Calculated properties

According to AM05, Co₄ZnAl₃ (space group P4/mmm) has a density of states within about 0.2 eV of the Fermi level of 0.333 states/eV per atom. According to DFT-LDA, Ti₃Cu₄ (space group I4/mmm) (under biaxial strain of -2.4% in the (001) plane) has a net magnetic moment of 0.0 μB/atom. According to GGA-PBEsol, MgGe₂ (space group P6/mmm) has a density of states within about 0.2 eV of the Fermi level of 0.407 states/eV per atom, a mean Fermi velocity of 11.23 10⁵ m/s and an energy relative to the R-3m structure of 81.79 meV/atom. At the MS1 level, RuPdSb (space group F4̄3m) shows a formation energy of -0.1 eV/atom. Experimentally, TaS2 (P63/mmc) has a formation enthalpy of -354 kJ/mol, or -1.223 eV/atom (powder, Kubaschewski's thermochemical tables). According to MACE-MPA-0 (machine-learned potential), TaS₂ (space group Pa3̄) (remark: doubtful: it includes the strain energy of another functional's geometry) has a formation energy of -0.6 eV/atom. According to r2SCAN meta-GGA, Zn2PSb3 (space group Cmc21) has a formation energy of 0.0 eV/atom. According to GGA-PBEsol, Mn4CuGaC2 (space group P-6m2) has a volume of 11 Å³/atom. At the r2SCAN meta-GGA level, Cu4ZnCdSi2S4Se4 (space group P1) (+1% uniaxial strain along [010], other dimensions held) shows a hole mass (harmonic mean over directions) of 0.485 m_e, an energy relative to the unstrained cell of 0.670 meV/atom and a uniaxial stress, positive in tension of 1.208 GPa. According to RPA@r2SCAN, Sr₂BiI (space group R3̄m) (P2/m ordering, 50% unlike pairs) has an energy relative to the R-3m order of -0.172 meV/atom. According to HSE12s, RbAmO₂F₂ (space group R3̄m) has a net magnetic moment of 0.7 μB/atom. According to TASK, 1T-HfS₂ (space group P3̄m1) (+2% uniaxial strain parallel to [0001]) has a hole mass (harmonic mean over directions) of 0.418 m_e. At the GGA-PBEsol level, InBiS₂ (space group C2/m) (under 1.5 GPa pressure) shows a density of states within about 0.2 eV of the Fermi level of 0.137 states/eV per atom. According to WC, chalcopyrite LiInSe₂ (remark: doubtful: it includes the strain energy of another functional's geometry) has a formation energy of -0.8 eV/atom. At the PET-OMat-S (machine-learned potential) level, LuAuPd₄ (space group F4̄3m) (remark: without LO-TO splitting) shows a highest zone-center phonon frequency of 301 cm-1. According to r2SCAN meta-GGA, BaCo6As2 (space group P4/mmm) (+2.4% biaxial strain in the (001) plane) has a density of states within about 0.2 eV of the Fermi level of 0.826 states/eV per atom, a spin polarisation near the Fermi level of -51.08 % and a largest spin moment on one atom of 2.080 μB. According to HSE06 hybrid DFT, Sr₃Pt (space group P6₃22) (remark: doubtful: the average over energy may be far from the value at the Fermi level itself, and can even change the other way) has a density of states within about 0.2 eV of the Fermi level of 0.480 states/eV per atom.